Calculations on tetragonal ordered CaCd₀.₅Zn₀.₅S₂ in P4/mmm, tetragonal with LDA yield a calculated band gap of 0.00 eV.
With CHGNet 0.3.0 (machine-learned potential), we obtain for wurtzite AlSb in P63mc (+1.5% shear strain between [1-100] and [0001]) an energy relative to the unstrained cell of 0.059 meV/atom and a shear stress of 0.042 GPa.
With r2SCAN, we obtain for monoclinic HfIrSi₄Ti₂ in Pm, monoclinic a shortest distance from Hf to its first shell of neighbours of 2.634 Å and a longest distance from Hf to its first shell of neighbours of 2.804 Å.
Calculations on TaW2MoSe8 in Pmm2 (+2% biaxial strain in the (010) plane) with LDA (remark: doubtful) yield a density of states within about 0.4 eV of the Fermi level of 0.254 states/eV per atom.
Calculations on trigonal N₂RuTa in P3m1, trigonal with PET-MAD-S 1.6 (machine-learned potential) yield an elastic constant C44 of 7.40 GPa and a Poisson's ratio (Hill average) of 0.438.
With PBEsol, we obtain for monoclinic C₃MoTa₂ in C2/m, monoclinic (-0.75% [001] uniaxial strain) a volume of 10.7 Å³ per atom.
Calculations on InAlBi2 in P3m1 with PBE+D3(BJ) yield a lowest optical phonon at the zone centre (negative if imaginary) of 18.84 cm⁻¹.
With WC, we obtain for rhombohedral Al₃BiO₆ in R3, rhombohedral (remark: doubtful: it includes the strain energy of another functional's geometry) an energy of formation of -2.54 eV per atom.
With r²SCAN+rVV10, we obtain for sudovikovite (PtSe₂) a density of states within about 0.2 eV of the Fermi level of 0.141 states/eV per atom, a shear modulus (Hill average) of 28.99 GPa, a Young's modulus (Hill average) of 71.15 GPa, an elastic constant C11 of 178.6 GPa, an elastic constant C12 of 57.47 GPa and an elastic constant C13 of 29.12 GPa.
Calculations on NiAs-type RhBi in P63/mmc (on the lattice of NiBi) with LDA yield a density of states within about 0.2 eV of the Fermi level of 0.513 states/eV per atom and a mean Fermi velocity of 7.289 10⁵ m/s.
With PBEsol, we obtain for δ′-NTi₂ (-2.4% biaxial strain parallel to (001), zero out-of-plane strain) a mean distance to the nearest neighbour of 2.010 Å, a shortest distance from N to its first shell of neighbours of 2.010 Å and a longest distance from N to its first shell of neighbours of 2.033 Å.
Calculations on a nanosheet of ordered InTe₀.₅Se₀.₅ (uniaxial strain εyy = +2%, y in-plane and ⊥ shortest lattice vector) with PBEsol (remark: without LO-TO splitting) yield a top optical phonon of 210 cm⁻¹.
With GW (G0W0 from PBE), we obtain for orthorhombic AgNO₂ in Imm2, orthorhombic (-1.2% [100] uniaxial strain) a calculated band gap of 2.97 eV.
Calculations on trigonal ordered Hg₀.₅Zn₀.₅Se in P3m1, trigonal (+0.8% isotropic strain within the (101̄0) plane) with Stillinger-Weber (force field) yield an energy relative to the unstrained cell of 0.940 meV/atom and a mean in-plane stress, positive in tension of 0.749 GPa.
Calculations on a sheet of Ti2SSe3 with LDA yield a mean distance to the nearest neighbour of 2.440 Å, a height between the outermost atoms of 3.126 Å, a lattice constant a of 3.392 Å, a lattice constant b of 5.907 Å and a mean distance from the Ti site to its 6 nearest neighbours of 2.479 Å.
With LDA, we obtain for tetragonal ordered Sr₀.₅Ca₀.₅PbO₃ in I4̄2m, tetragonal (remark: doubtful) a hole mass (harmonic mean over directions) of 0.696 m_e.
With PBE+D3(BJ), we obtain for hexagonal S₂W in P6₃/mmc, hexagonal (+1% [112̄0] uniaxial strain) (remark: without LO-TO splitting) a top optical phonon of 436 cm⁻¹. Experimentally, unstrained S2W (P63/mmc) has a highest zone-centre phonon of 438.3 cm⁻¹ (powder, 300 K, infrared reflectance).
Calculations on Hg2AsBr in P3m1 with PBE yield a volume of 34.4 Å³ per atom.
Calculations on rhombohedral BiSb₃Se₂Te₄ in R3m, rhombohedral (-1.5% isotropic strain within the (0001) plane) with PET-OMat-S+D3(BJ) (machine-learned potential) yield a volume of 30.1 Å³ per atom.
With PET-OMAD-S (machine-learned potential), we obtain for Re2Zn in I4/mmm (on the lattice of Re2Al) a lowest optical phonon at the zone centre (negative if imaginary) of 175.4 cm⁻¹.
Calculations on orthorhombic GeO₄Zr in Cmmm, orthorhombic with PBEsol (remark: doubtful: it includes the strain energy of another functional's geometry) yield an energy of formation of -2.53 eV per atom.
Calculations on rhombohedral InKS₂ in R3̄m, rhombohedral (+0.75% isotropic strain within the (0001) plane) with PBEsol yield a lowest optical phonon at the zone centre (negative if imaginary) of 95.80 cm⁻¹, a mean electronic relative permittivity of 5.635, a long-wavelength refractive index (mean over directions) of 2.374 and a birefringence (extraordinary less ordinary index) of -0.367.
With PET-OMat-S+D3(BJ) (machine-learned potential), we obtain for Sc3In2N5 in R-3m (remark: without LO-TO splitting) a top optical phonon of 641 cm⁻¹.
With r2SCAN, we obtain for hexagonal CaFe₄Hf in P6̄m2, hexagonal (non-spin-polarized) (remark: doubtful: it includes the strain energy of another functional's geometry) an energy relative to the ferromagnetic start of 625.4 meV per Fe atom.
With LDA, we obtain for a nanosheet of Bi₂S₃ (in-plane strain: +2%, biaxial) an electron affinity of 4.81 eV.
With PBEsol, we obtain for tetragonal ordered Mg₀.₈Zn₀.₂O in I4/m, tetragonal (+2% isotropic strain within the (001) plane) a calculated band gap of 3.00 eV.
With PBE, we obtain for trigonal CGaGeTa in P3m1, trigonal (-2% isotropic strain within the (0001) plane) a volume of 17.0 Å³ per atom.
With PBE, we obtain for hexagonal InO₃Sc in P6₃/mmc, hexagonal a density of 5.175 g/cm³, a mean distance to the nearest neighbour of 2.132 Å, a lattice constant a of 3.519 Å, a lattice constant c of 12.43 Å and a mean distance from the In site to its 5 nearest neighbours of 2.092 Å.
Calculations on In2PAs in R3m with HSE03 yield a calculated band gap of 0.42 eV.
With r2SCAN, we obtain for orthorhombic AsIn₆P₅ in C222, orthorhombic (-2.4% isotropic strain within the (001) plane) an energy relative to the unstrained cell of 8.962 meV/atom and a mean in-plane stress, positive in tension of -2.345 GPa.
With PBE, we obtain for orthorhombic AlNbO₄ in Cmmm, orthorhombic an energy of formation of -2.75 eV per atom.
With LDA, we obtain for wurtzite AsGa in P6₃mc, hexagonal (-2.4% isotropic strain within the (0001) plane) a volume of 21.3 Å³ per atom. When unstrained AsGa (F-43m) is measured, the volume is 22.59 Å³/atom (diffraction).